Measurements on SnO2 (Pbcn) find a band gap of 3.74 eV (film, optical transmission). We ran HSE06@PBE on columbite-type SnO2 ((010) biaxial strain, ε = -2%) and found that its calculated band gap is 3.2 eV.
In experiments on unstrained GeO2 (rutile, P42/mnm), the band gap is 4.68 eV. We ran DFT (PBEsol) on GeO2 (P6222, #180) (using the TiO2 cell parameters) and found that its calculated band gap is 1.4 eV.
When LiSrIn3P4 (P-43m, #215) is calculated with DFT (PBE), the calculated band gap is 0.5 eV.
When Hg6Si2O7 (C2/m, #12) (+1% uniaxial strain parallel to [010]) is calculated with DFT (PBE) (remark: doubtful: the k-points may have missed a band edge, or a crossing of bands), the calculated band gap is 1.5 eV.
Measurements on unstrained MgCl2 (R-3m) find a band gap of 9.2 eV. We ran HSE06@PBE on alpha-MgCl2 (R-3m) (+1% biaxial strain in the (0001) plane) and found that its calculated band gap is 6.8 eV.
As measured, unstrained Si3N4 (amorphous) has a band gap of 5.0 eV (approximate value). When willemite-II Si3N4 (I-43d, #220) (+2% uniaxial strain parallel to [111]) is calculated with HSE06@PBE, the calculated band gap is 5.4 eV.
We ran LAK on Nb2WSnSe8 (Imm2) and found that its calculated band gap is 0.0 eV.
We ran DFT (PBE) on Ti3IrSi4 (Pm, #6) (-1.5% uniaxial strain parallel to [100]) and found that its calculated band gap is 0.0 eV.
When Nb2TiRe (P2/m, #10) ((001) biaxial strain, ε = +1.2%) is calculated with DFT (PBEsol), the calculated band gap is 0.0 eV.
When RbTaO3 (Amm2, #38) is calculated with hybrid DFT (HSE06), the calculated band gap is 3.7 eV.
We ran PBE+D3(BJ) on PbSi4C5 (R3m, #160) (+1% uniaxial strain parallel to [0001]) and found that its calculated band gap is 0.0 eV.
We ran HSE06@PBE on MoSeTe (P-3m1) (-3.6% biaxial strain in the (0001) plane, other dimensions held) and found that its calculated band gap is 0.8 eV.
We ran DFT (r2SCAN) on Rh2CdSn (Fm-3m, #225) and found that its calculated band gap is 0.0 eV.
When ordered WSe0.5Te1.5 (P3m1, #156) ((0001) biaxial strain, ε = -1.6%) is calculated with PBE+D3(BJ), the calculated band gap is 0.7 eV.
When NbPtSe2Te2 (Pm, #6) (using the VPtSe2Te2 cell parameters) is calculated with DFT (PBE), the calculated band gap is 0.0 eV.
Experiment gives TiCu3O4 (phase not stated) at ambient pressure an optical gap of 2.15 eV ((Ahν)^1/2 plot, UV-Vis DRS Tauc plot). We ran LAK on TiCu3O4 (P2/m) (at 3 GPa) and found that its calculated band gap is 0.6 eV.
We ran hybrid DFT (HSE06) on ordered CdS0.5Se0.5 (P-4m2, #115) and found that its calculated band gap is 1.8 eV.
We ran DFT (PBEsol) on Ca5Ga2As6 (Pbam, #55) ((100) biaxial strain, ε = -1.2%) and found that its calculated band gap is 0.0 eV.
When InGa3Al2N6 (Pm) (-1% uniaxial strain along [010]) is calculated with HSE06@PBE, the calculated band gap is 2.6 eV.
When SrAl2HfO6 (R32, #155) is calculated with HSE06@PBE, the calculated band gap is 5.5 eV.
In the lab, unstrained HgSe (F-43m) shows a band gap of 0.0 eV (zero-gap material). When zinc-blende HgSe (F-43m, #216) ((111) biaxial strain, ε = -1.2%) is calculated with PBEsol+D3(BJ)-ATM, the calculated band gap is 0.0 eV.
Experimentally, unstrained BaPb3 (R-3m) has a band gap of 0 eV (a metal, no gap). We ran DFT (PBEsol) on BaPb3 (R-3m) (-2.25% biaxial strain in the (0001) plane) and found that its calculated band gap is 0.0 eV.
When NbVO4 (Pmn21, #31) (+0.75% uniaxial strain parallel to [010]) is calculated with r2SCAN+rVV10, the calculated band gap is 0.0 eV.
As measured, ZnGeN2 (Pna21) has a band gap of 3.4 eV (vapor-liquid-solid grown, photoluminescence). When ZnGeN2 (P21/c) (-1% uniaxial strain along [100]) is calculated with DFT (LDA), the calculated band gap is 2.0 eV.